First-principles data

DFT (r2SCAN) run on HfTiO₄ in P2₁, #4 finished: volume = 10.5 Å³ per atom
SevenNet-l3i5 (machine-learned potential) run on Sn₃Ge₃N₈ in P6̄, #174 finished: volume = 14.9 Å³ per atom
DFT (PBEsol) run on SnSi₃O₈ in C2, #5 finished: volume = 15.6 Å³ per atom
PET-MAD-S 1.6 (machine-learned potential) run on CdMg5Te6 in C2, -1% uniaxial strain along [010] finished: volume = 27.1 Å³ per atom
PET-OMAD-S (machine-learned potential) run on Ba₃ZrRu₂O₉ in P6₃/mmc, #194 finished: volume = 13.6 Å³ per atom [experimental value: volume = 13.76 Å³/atom (diffraction)]
vdW-DF-C09 run on Sr₂HfZrN₄ in C2/m, #12 finished: volume = 14.2 Å³ per atom
WC run on ZrTiSiN in R3m, #160 finished: volume = 13.9 Å³ per atom
DFT (PBEsol) run on HfZr₂NbO₈ in P4̄2m, #111, at 7.5 GPa finished: volume = 10.5 Å³ per atom
DFT (PBE) run on wurtzite ZnO in P63mc, +0.8% uniaxial strain along [1-100] finished: volume = 12.4 Å³ per atom [experimental value: unstrained ZnO (P63mc): volume = 11.80 Å³/atom (diffraction)]
GFN1-xTB (tight binding) run on CdZnGa₄O₈ in F4̄3m, #216, -2.4% [110] uniaxial strain finished: volume = 11.8 Å³ per atom
PBE+D3(BJ) run on NaSbBr₂Cl₂ in Pm, #6, +1% (100) biaxial strain finished: volume = 29.9 Å³ per atom
DFT (PBE) run on ZrTi₅N₆ in C2/m, #12, -1.2% [100] uniaxial strain finished: volume = 10.0 Å³ per atom
PET-OMat-S (machine-learned potential) run on GeSiO₄ in Cmmm, #65, +1% (001) biaxial strain finished: volume = 9.0 Å³ per atom
DFT (LDA) run on WS₂ in P6₃/mmc, #194, -2% (0001) biaxial strain finished: volume = 16.6 Å³ per atom [experimental value: unstrained WS2 (P63/mmc): volume = 17.68 Å³/atom (diffraction)]
PET-OMat-S (machine-learned potential) run on HgCePd in P-62m finished: volume = 22.9 Å³ per atom
GFN1-xTB (tight binding) run on Pd in Im3̄m, #229 finished: volume = 15.8 Å³ per atom [experimental value: Pd (Fm-3m): volume = 14.75 Å³/atom (diffraction)]
DFT (PBEsol) run on K2HgO2 in I4/mmm finished: volume = 20.6 Å³ per atom [experimental value: volume = 21.47 Å³/atom (diffraction)]
DFT (PBEsol) run on AgCuSn₂ in P3̄m1, #164 finished: volume = 20.4 Å³ per atom
DFT (PBE) run on Ga₃AlO₆ in R3, #146, -3% (0001) biaxial strain finished: volume = 9.4 Å³ per atom
DFT (PBE) run on CdHgSTe in R3m, at 1.5 GPa finished: volume = 30.5 Å³ per atom
DFT (LDA) run on Si₂GeSn in R3m, #160 finished: volume = 23.4 Å³ per atom
DFT (PBE) run on AlBN₂ in P3m1, #156, -3% (0001) biaxial strain finished: volume = 7.9 Å³ per atom
DFT (LDA) run on GeSi₃ in P3m1, #156 finished: volume = 20.3 Å³ per atom
DFT (PBEsol) run on TiMoN in C2, #5 finished: volume = 11.8 Å³ per atom